compound  space group  case  functional  mean atomic volume [A^3/atom]  lab value
ordered Zr2Mn3In0.5Ga0.5  #164  -  r²SCAN  17.8  -
ThScAu2InSn  #82  -  r²SCAN  25.1  -
ScPtGe2As5  #156  -  r2SCAN+rVV10  22.2  -
BiSc2F3  #107  -  r2SCAN+rVV10  19.8  -
HoCoFeCl7  #12  -  r2SCAN+U+rVV10  24.1  -
Cr2Si5O12  C2/m  -  r2SCAN+U  14.4  -
SrCu3O3  #65  -  r²SCAN  12.9  -
Ti2RuO5  #47  -  r2SCAN+U  13.9  -
Mn8Al9Ge7  P4mm  -  r²SCAN  14.8  -
AuRuF7  P212121  -  r2SCAN+rVV10  13.8  -
CaMg15Si8  #216  -  r²SCAN  21.8  -
YMn2Cu2As2Te2  #164  -  r²SCAN  23.1  -
CuMnO3  #1  -  r2SCAN+U  9.3  -
MnFeAl2  #139  -  GGA-PBEsol  12.0  -
HfSnWSe6  #2  -  r2SCAN+rVV10  24.4  -
NbMn4Si2  #136  -  r²SCAN  13.4  -
Cu3TaO4  #148  -  r²SCAN  12.5  -
ordered CuGa0.5Al0.5S2  #121  -  r²SCAN  18.4  -
romarchite (SnO)  -  ISPIN = 1  r2SCAN+rVV10  17.2  SnO (P4/nmm): volume = 18.13 Å³/atom (296 K, diffraction)
Cs4MgTl4Sn8  #12  ISPIN = 1  r²SCAN  39.7  -
BiSnCl5  #2  -  r2SCAN+rVV10  26.0  -
Sc2WO5  Pbca  -  r²SCAN  11.2  -
WGa  #64  -  r²SCAN  17.3  -
PtTh2H3O2  #71  -  r2SCAN+rVV10  12.5  -